Computed values

Q: What does r2SCAN give for Tl2Np2O7 (C2/m)?
A: The net moment is 0.00 μB/atom.

Task: estimate the r2SCAN+rVV10 result for Rb2NaAu3Bi2 (R-3m).
Answer: net moment 0.00 μB/atom

Q: What does r2SCAN+U+rVV10 give for NiHPO4·4H2O (P1)?
A: The net moment is 0.00 μB/atom.

Task: estimate the PBE result for tetragonal terbium phosphate (remark: 4f moments left out).
Answer: net moment 0.00 μB/atom

Q: What does HSEsol give for Ag$_3$KS$_2$ (No. 164)?
A: The net moment is 0.00 μB/atom.

Task: estimate the PBE result for LiO$_3$RbTe (No. 146).
Answer: net moment 0.00 μB/atom

Q: What does r2SCAN give for Li2Mn5Ga3Al2 (P4/mmm)?
A: The net moment is 0.00 μB/atom.

Q: What does r2SCAN give for F$_6$PdSn (No. 148)?
A: The net moment is 0.00 μB/atom.

Task: estimate the r2SCAN result for AlCMn$_3$ (No. 221).
Answer: net moment 0.00 μB/atom
When AlCMn3 (Pm-3m) is measured, the saturation moment per atom is 0.726 μB (powder, 77 K, Faraday balance).

Q: What does r2SCAN give for KCr5Te4Se4 (C2/m)?
A: The net moment is 0.00 μB/atom.

Task: estimate the r2SCAN+rVV10 result for As$_2$Be$_2$O$_7$ (No. 148).
Answer: net moment 0.00 μB/atom

Q: What does PBE give for rock-salt ScSe (Fm-3m)?
A: The net moment is 0.00 μB/atom.